DFT-r2SCAN run on Hg2Mg4S2Te3Se in Cm, #8 finished: CBM effective mass = 0.11 m_e
DFT-HSE06 run on SnSTe in I212121, #24 finished: calculated lowest direct bandgap = 1.790 eV
DFT-PBEsol run on Sn2VTe4 in P-1, #2 finished: net spin moment = 0.00 μB per atom
MACE-MPA-0+D3(BJ) (machine-learned potential) run on chalcopyrite AgGaTe2, at a pressure of 2 GPa finished: average volume per atom = 29.1 Å³ per atom [expt.: AgGaTe2 (I-42d) at ambient pressure: volume 29.51 Å³/atom (diffraction)]